Computed values

Q: What does DFT (r2SCAN) give for tetragonal Be2CaN2 in I4/mcm, No. 140?
A: The phonon thermal conductivity κph in the direction where it is highest, from the Boltzmann equation with r2SCAN at room temperature is 19.32 W/m-K.

Q: What does r²SCAN+rVV10 give for the (1 0 1) face of tetragonal HgCuAgGeTe4 in I-4, No. 82?
A: The surface energy per unit area is 0.4 J m-2.

Task: estimate the r²SCAN+rVV10 result for Mg2HgCdS4 in I-42m.
Answer: average volume per atom 24 Å³ per atom

When Al2CoO4 (Fd-3m) is measured, the density is 4.37 g/cm³ (cubic).
Task: estimate the DFT (r2SCAN) result for cubic Al2CoO4 in Fd-3m, No. 227.
Answer: density ρ 4.43 g/cm3, energy above the convex hull of competing phases -12 meV atom⁻¹ and cohesive energy (E_coh) 6.04 eV per atom

In experiments on TiBa2OF6 (Cc), the volume is 15.49 Å³/atom (diffraction).
Q: What does DFT (r2SCAN) give for monoclinic TiBa2OF6 in Cc, No. 9?
A: The average volume per atom is 15 Å³ per atom.

Task: estimate the G0W0@r²SCAN result for tetragonal AuRh2Zr in P4/mmm, No. 123.
Answer: excited-electron lifetime at 2 eV from one-shot GW 13.3 fs, G0W0 electron inelastic mean free path at 2 eV 3.0 nm, G0W0 electron inelastic mean free path at 5 eV 1.4 nm, hot-hole lifetime at 2 eV (G0W0) 4.5 fs and hole IMFP at 2 eV (G0W0) 1.3 nm

Q: What does DFT (r2SCAN) give for monoclinic RuMgLaSrO6 in P2_1, No. 4?
A: The average volume per atom is 12 Å³ per atom.

Task: estimate the HSEsol result for orthorhombic TlBrCl in Fmm2, No. 42.
Answer: computed Eg^dir 3.55 eV, computed band gap with SOC 2.98 eV, density ρ 5.00 g/cm3 and energy above the convex hull of competing phases 11 meV atom⁻¹